Simulation summary

compound, space group, system, experiment, method, remark, result
B5N2P2As, "I-4m2, No. 119", pressurized to 2.5 GPa, -, r2SCAN, -, lattice constant a 2.995 Å; cell length c 21.23 Å; ρ_calc 3.817 g/cc; ⟨d_NN⟩ 1.796 Å; minimum distance from B to its nearest neighbors 1.718 Å; longest B bond length in the first coordination shell 1.904 Å
Y4Te3SeS3, C2, -, -, r2SCAN, -, lattice constant a 6.800 Å; unit cell dimension b 13.91 Å; cell length c 6.816 Å; ρ_calc 4.844 g/cc; ⟨d_NN⟩ 2.762 Å; lattice angle β of the conventional cell 103.8 degrees
stannite CuMn2InSe4, -, -, "a = 5.811, c = 11.574 Å (powder X-ray diffraction)", HSE06, -, lattice constant a 5.866 Å; cell length c 11.78 Å; ρ_calc 4.950 g/cc; ⟨d_NN⟩ 2.504 Å
SiSn, "P-6m2, No. 187", -, -, r2SCAN, -, lattice constant a 4.232 Å; cell length c 6.993 Å; ρ_calc 4.494 g/cc; ⟨d_NN⟩ 2.485 Å; minimum distance from Sn to its nearest neighbors 2.602 Å; longest Sn bond length in the first coordination shell 2.838 Å
CaWO4, P2/c, -1.6% biaxial strain in the (100) plane, "unstrained CaWO4 (scheelite, I41/a): density = 6.06 g/cm³ (298 K)", r2SCAN, -, lattice constant a 5.223 Å; unit cell dimension b 5.623 Å; cell length c 5.106 Å; ρ_calc 6.396 g/cc; ⟨d_NN⟩ 1.904 Å; minimum distance from O to its nearest neighbors 1.777 Å
Fr4Na4Te3Se, "I4mm, No. 107", under uniaxial strain of +2% in the [110] direction, -, HSE06, -, lattice constant a 7.560 Å; cell length c 17.05 Å; ρ_calc 4.928 g/cc; ⟨d_NN⟩ 3.344 Å; minimum distance from Te to its nearest neighbors 3.149 Å; longest Te bond length in the first coordination shell 3.224 Å
InGa3As2Sb2, "R3m, No. 160", "(11-20) biaxial strain, ε = +3%", -, r2SCAN, -, lattice constant a 4.326 Å; cell length c 43.15 Å; ρ_calc 5.235 g/cc; ⟨d_NN⟩ 2.592 Å; minimum distance from As to its nearest neighbors 2.501 Å; longest As bond length in the first coordination shell 2.632 Å
tetraarsenic triselenide, "R-3m, No. 166", under uniaxial strain of -0.75% in the [1-100] direction, -, r2SCAN+D3(BJ), -, lattice constant a 3.728 Å; cell length c 39.62 Å; ρ_calc 5.581 g/cc; ⟨d_NN⟩ 2.602 Å; minimum distance from As to its nearest neighbors 2.519 Å; longest As bond length in the first coordination shell 2.777 Å
La4Hg3Zn, P4/mmm, at 8 GPa, -, r2SCAN, -, lattice constant a 3.711 Å; cell length c 14.84 Å; ρ_calc 9.934 g/cc; ⟨d_NN⟩ 3.191 Å
Ba3SrNb2O9, P-3m1, -2.4% biaxial strain in the (0001) plane, -, r2SCAN, -, lattice constant a 5.814 Å; cell length c 7.866 Å; ρ_calc 5.980 g/cc; ⟨d_NN⟩ 2.161 Å; minimum distance from Nb to its nearest neighbors 1.889 Å; longest Nb bond length in the first coordination shell 1.889 Å
PH2F3, "Cmcm, No. 63", pressurized to 0.5 GPa, -, HSE06+D3, -, lattice constant a 5.684 Å; unit cell dimension b 7.787 Å; cell length c 6.097 Å; ρ_calc 2.215 g/cc; ⟨d_NN⟩ 1.496 Å; minimum distance from H to its nearest neighbors 1.380 Å
InAl3P2Sb2, R3m, +1.5% biaxial strain in the (0001) plane, -, HSE06, -, lattice constant a 4.256 Å; cell length c 40.71 Å; ρ_calc 3.911 g/cc; ⟨d_NN⟩ 2.494 Å; minimum distance from Al to its nearest neighbors 2.359 Å; longest Al bond length in the first coordination shell 2.658 Å
Mg2Pb3S5, "R-3m, No. 166", under uniaxial strain of +1% in the [1-100] direction, -, r2SCAN, -, lattice constant a 4.006 Å; cell length c 50.06 Å; ρ_calc 5.986 g/cc; ⟨d_NN⟩ 2.809 Å; minimum distance from S to its nearest neighbors 2.676 Å; longest S bond length in the first coordination shell 2.974 Å
HfCu2, P6/mmm, -, -, r2SCAN, -, lattice constant a 4.224 Å; cell length c 2.873 Å; ρ_calc 11.43 g/cc; ⟨d_NN⟩ 2.570 Å
3R β-CuCNS, "R3m, No. 160", under uniaxial strain of +2% in the [11-20] direction, "unstrained CuCNS (3-layer polytype, R3m): a = 3.857, c = 16.449 Å (powder X-ray diffraction); unstrained CuCNS (phase not stated): density = 2.85 g/cm³ (described as amorphous powder)", r2SCAN, -, lattice constant a 3.778 Å; cell length c 16.35 Å; ρ_calc 2.954 g/cc; ⟨d_NN⟩ 1.469 Å; minimum distance from S to its nearest neighbors 1.662 Å; longest S bond length in the first coordination shell 1.662 Å
ZrTe, P4/nmm, -2.4% biaxial strain in the (001) plane, -, r2SCAN+D3(BJ), -, lattice constant a 3.686 Å; cell length c 7.174 Å; ρ_calc 7.458 g/cc; ⟨d_NN⟩ 2.905 Å; minimum distance from Zr to its nearest neighbors 2.905 Å; longest Zr bond length in the first coordination shell 3.163 Å
silver(I) cyanide, "R3m, No. 160", -, "a = 6.01, c = 5.27 Å (R3m), density = 3.95 g/cm³ (given as specific gravity)", HSE06+D3, -, lattice constant a 6.326 Å; cell length c 5.237 Å; ρ_calc 3.674 g/cc; ⟨d_NN⟩ 1.447 Å
BaB2GeO6, "R-3, No. 148", under uniaxial strain of -1.5% in the [0001] direction, -, r2SCAN, -, lattice constant a 4.869 Å; cell length c 17.01 Å; ρ_calc 4.673 g/cc; ⟨d_NN⟩ 1.559 Å; minimum distance from B to its nearest neighbors 1.376 Å; longest B bond length in the first coordination shell 1.376 Å
LaRhP, "I4_1md, No. 109", -, a = 4.185 Å, r2SCAN, -, lattice constant a 4.141 Å; cell length c 14.38 Å; ρ_calc 7.348 g/cc; ⟨d_NN⟩ 2.634 Å
silicon monophosphide, "P-3m1, No. 164", "(0001) biaxial strain, ε = -1%", unstrained SiP (Cmc21): density = 2.4 g/cm³ (powder), r2SCAN+D3(BJ), -, lattice constant a 3.485 Å; cell length c 7.675 Å; ρ_calc 2.430 g/cc; ⟨d_NN⟩ 2.244 Å; minimum distance from P to its nearest neighbors 2.244 Å; longest P bond length in the first coordination shell 2.244 Å
Pd3Ag, "Cmmm, No. 65", -, -, r2SCAN, -, lattice constant a 5.544 Å; unit cell dimension b 8.035 Å; cell length c 2.770 Å; ρ_calc 11.50 g/cc; ⟨d_NN⟩ 2.770 Å; mean separation ⟨d⟩ between palladium and its 12 closest neighbors 2.794 Å
Ga6P2AsSb3, "P3m1, No. 156", -, -, r2SCAN, -, lattice constant a 4.128 Å; cell length c 20.21 Å; ρ_calc 5.124 g/cc; ⟨d_NN⟩ 2.477 Å; minimum distance from Ga to its nearest neighbors 2.365 Å; longest Ga bond length in the first coordination shell 2.656 Å
α-disodium disulfide, "P-62m, No. 189", -, "a = 7.629, c = 5.394 Å (α, Na2O2 type, X-ray diffraction), density = 2.01 g/cm³ (α, Na2O2 type)", r2SCAN, -, lattice constant a 7.549 Å; cell length c 5.356 Å; ρ_calc 2.075 g/cc; ⟨d_NN⟩ 2.496 Å
TaNb3Se2, "P4mm, No. 99", -, -, r2SCAN+D3(BJ), -, lattice constant a 3.379 Å; cell length c 9.818 Å; ρ_calc 9.150 g/cc; ⟨d_NN⟩ 2.708 Å; minimum distance from Se to its nearest neighbors 2.651 Å; longest Se bond length in the first coordination shell 2.822 Å
GaAlP2, "P-4m2, No. 115", -, -, PBEsol, -, lattice constant a 3.858 Å; cell length c 5.452 Å; ρ_calc 3.246 g/cc; ⟨d_NN⟩ 2.361 Å; minimum distance from Al to its nearest neighbors 2.363 Å; longest Al bond length in the first coordination shell 2.363 Å
HfPt2Ni, P4/mmm, -, -, r2SCAN, -, lattice constant a 3.936 Å; cell length c 3.881 Å; ρ_calc 17.33 g/cc; ⟨d_NN⟩ 2.764 Å
LiSr2CuAs2, "P-6m2, No. 187", -, -, r2SCAN, -, lattice constant a 4.350 Å; cell length c 8.392 Å; ρ_calc 4.777 g/cc; ⟨d_NN⟩ 2.764 Å
Mo2N, R-3m, at 8 GPa, Mo2N (phase not stated) at ambient pressure: density = 9.46 g/cm³, r2SCAN, -, lattice constant a 2.857 Å; cell length c 14.86 Å; ρ_calc 9.760 g/cc; ⟨d_NN⟩ 2.130 Å; minimum distance from N to its nearest neighbors 2.130 Å; longest N bond length in the first coordination shell 2.130 Å
PdAuAgIn, "Pmmm, No. 47", -, -, r2SCAN, doubtful: two programs disagree under PBEsol, lattice constant a 3.913 Å; unit cell dimension b 4.147 Å
C15 TiCo2, Fd-3m, -, a = 6.74 Å (C15), r2SCAN, -, lattice constant a 6.578 Å; ρ_calc 7.735 g/cc; ⟨d_NN⟩ 2.460 Å; minimum distance from Co to its nearest neighbors 2.326 Å; longest Co bond length in the first coordination shell 2.326 Å
InTeS, "Cmcm, No. 63", pressurized to 4.5 GPa, -, PBEsol, "doubtful: the k-mesh, or the interpolation on it, may be too coarse", lattice constant a 3.802 Å; unit cell dimension b 13.27 Å; cell length c 5.617 Å; ⟨d_NN⟩ 2.640 Å; minimum distance from Te to its nearest neighbors 2.818 Å; longest Te bond length in the first coordination shell 2.934 Å
Cu2CdSiS3Se, "Cm, No. 8", -, -, r2SCAN, -, lattice constant a 7.821 Å; unit cell dimension b 7.806 Å; cell length c 6.473 Å; ρ_calc 4.627 g/cc; ⟨d_NN⟩ 2.253 Å; lattice angle β of the conventional cell 126.5 degrees